At the WC level, a C atom occupying a N lattice site (next to 3 Nb and 3 Ta) in hexagonal ordered Ta0.25Nb0.75N in P-6m2, No. 187 (1 out of 16) shows a density of states within about 0.4 eV of the Fermi level of 0.234 states/eV per atom.

At the MS2 level, an Al atom occupying a Si lattice site (site 1 of 4) in rhombohedral Si4CGe3 in R3m, No. 160 (doped with 6.25% aluminum) shows a density of states within about 0.4 eV of the Fermi level of 0.110 states/eV per atom.

According to RPBE, Mg2Co in P6222 has a density of states within about 0.4 eV of the Fermi level of 0.588 states/eV per atom, a spin polarisation near the Fermi level of -25.74 % and a largest spin moment on one atom of 1.175 μB.

According to GFN1-xTB (tight binding), a neutral Ge-on-Si antisite defect (next to 1 C) in monoclinic Si3CGe2 in Cm, No. 8 (calculated in a cell of 30 atoms) has a density of states within about 0.4 eV of the Fermi level of 0.071 states/eV per atom.

According to rSCAN, an Ag atom occupying an Au lattice site in C15 NaAu2 (1 out of 16) (remark: doubtful: the k-mesh, or the interpolation on it, may be too coarse) has a density of states within about 0.4 eV of the Fermi level of 0.253 states/eV per atom.

At the GGA-PBEsol level, rutile VO2 in P4_2/mnm, No. 136 shows a density of states within about 0.4 eV of the Fermi level of 0.536 states/eV per atom, a spin polarisation near the Fermi level of 71.58 % and a largest spin moment on one atom of 0.802 μB.

According to r²SCAN, the neutral Se vacancy in a sheet of TaSn2S5Se (calculated in a cell of 36 atoms) has a density of states within about 0.4 eV of the Fermi level of 0.160 states/eV per atom.

At the r2SCAN+rVV10 level, a neutral Si-on-Ti antisite defect in monoclinic ordered TiSi0.5Ge0.5 in C2/m, No. 12 (calculated in a cell of 28 atoms) shows a density of states within about 0.4 eV of the Fermi level of 0.542 states/eV per atom.

At the GGA-PBEsol level, a La atom occupying a Ba lattice site in trigonal Ba3P in P-31m, No. 162 (1 out of 18) shows a density of states within about 0.4 eV of the Fermi level of 1.438 states/eV per atom.

At the r²SCAN level, rhombohedral TiAlO3 in R-3, No. 148 shows a density of states within about 0.4 eV of the Fermi level of 0.301 states/eV per atom, a spin polarisation near the Fermi level of 99.23 % and a largest spin moment on one atom of 0.673 μB.

According to r²SCAN, Sr2HfNbO6 in P4/mmm has a density of states within about 0.4 eV of the Fermi level of 0.203 states/eV per atom.

According to GGA-PBE, tetragonal MnGaGe in P4/nmm, No. 129 has a density of states within about 0.4 eV of the Fermi level of 0.518 states/eV per atom, a spin polarisation near the Fermi level of -22.00 % and a largest spin moment on one atom of 1.913 μB. In the lab, MnGaGe (P4/nmm) shows an ordered moment of 1.66 μB (Cu2Sb type, for Mn, M(I) site).

At the DFT-LDA level, a Mg atom occupying a Ni lattice site (4-fold site) in tetragonal Ni3S4 in I4_1/amd, No. 141 (1 out of 12) shows a density of states within about 0.4 eV of the Fermi level of 0.629 states/eV per atom.

At the r²SCAN level, monoclinic FeCoNi4B6 in Cm, No. 8 shows a density of states within about 0.4 eV of the Fermi level of 0.347 states/eV per atom, a spin polarisation near the Fermi level of -2.39 % and a largest spin moment on one atom of 1.465 μB.

According to DFT-LDA, a K atom occupying a Ba lattice site in double perovskite Ba2CaIrO6 (1 out of 6) (remark: doubtful) has a density of states within about 0.4 eV of the Fermi level of 0.609 states/eV per atom.

According to GGA-PBEsol, the neutral Ti vacancy in FeB-type TiSi (calculated in a cell of 32 atoms) has a density of states within about 0.4 eV of the Fermi level of 0.485 states/eV per atom.

According to GGA-PBEsol, monoclinic TaZrS4 in P2/m, No. 10 has a density of states within about 0.4 eV of the Fermi level of 0.348 states/eV per atom.

According to LDA (VWN), Ga substituting for Ge (site 1 of 4) in CoPd2NiGe4 in Pm (25% Ga) has a density of states within about 0.4 eV of the Fermi level of 0.373 states/eV per atom.

According to GGA-PBEsol, ThCr2Si2-type BaRu2As2 in I4/mmm, No. 139 has a density of states within about 0.4 eV of the Fermi level of 0.400 states/eV per atom.

According to DFT-LDA, monoclinic ReWS2Se2 in Pm, No. 6 has a density of states within about 0.4 eV of the Fermi level of 0.382 states/eV per atom.

At the GGA-PBE level, orthorhombic Ta3HfTi4Si8 in Pmm2, No. 25 shows a density of states within about 0.4 eV of the Fermi level of 0.597 states/eV per atom.

At the BLYP level, a neutral Si-on-W antisite in WMoGeSi3 in P4mm (24-atom cell) shows a density of states within about 0.4 eV of the Fermi level of 0.280 states/eV per atom.

At the GGA-PBEsol level, the neutral N vacancy in hexagonal TaNb2N3 in P-62m, No. 189 (calculated in a cell of 36 atoms) shows a density of states within about 0.4 eV of the Fermi level of 0.204 states/eV per atom.

At the PBE+D3(BJ) level, a neutral Te-on-Si antisite defect in tetragonal HfSiTe in P4/nmm, No. 129 (calculated in a cell of 24 atoms) shows a density of states within about 0.4 eV of the Fermi level of 0.250 states/eV per atom.

According to optB88-vdW, the neutral Al vacancy in hexagonal Ti4AlC2As in P-6m2, No. 187 (calculated in a cell of 32 atoms) has a density of states within about 0.4 eV of the Fermi level of 0.615 states/eV per atom.

At the r²SCAN level, a Zr atom occupying a Hf lattice site in orthorhombic HfNbC2 in Pmmm, No. 47 (in-plane biaxial strain of +0.8%, (100) orientation (pseudocubic {110}), 1-in-8 substitution) shows a density of states within about 0.4 eV of the Fermi level of 0.265 states/eV per atom.

According to PBE+D3(BJ), an As atom occupying a S lattice site in hexagonal WVS2Se2 in P-6m2, No. 187 (1 out of 8) has a density of states within about 0.4 eV of the Fermi level of 0.383 states/eV per atom, a spin polarisation near the Fermi level of -8.95 %, a net spin moment of the cell of 3.205 μB and a largest spin moment on one atom of 0.771 μB.

At the DFT-LDA level, cubic Fe3Sn in Fm-3m, No. 225 shows a density of states within about 0.4 eV of the Fermi level of 0.971 states/eV per atom, a spin polarisation near the Fermi level of -27.01 % and a largest spin moment on one atom of 2.524 μB. Measurements on Fe3Sn (P63/mmc) find an ordered moment of 2.27 μB (single crystal, for Fe, 2 K, SQUID saturation magnetisation per Fe).

At the r²SCAN level, a Zn atom occupying a Si lattice site in rhombohedral Zr3Mo3Si2 in R32, No. 155 (biaxially strained by -2% in the (0001) plane ({111} in cubic notation), 25% replaced by zinc) shows a density of states within about 0.4 eV of the Fermi level of 0.908 states/eV per atom.

According to SCAN, monoclinic IrNi3Ge2Si2 in Pm, No. 6 has a density of states within about 0.4 eV of the Fermi level of 0.285 states/eV per atom.

According to revPBE, Ta2W2Mo in R3m has a density of states within about 0.4 eV of the Fermi level of 0.504 states/eV per atom.

According to LAK, rhombohedral RuSi in R-3m, No. 166 has a density of states within about 0.4 eV of the Fermi level of 0.124 states/eV per atom.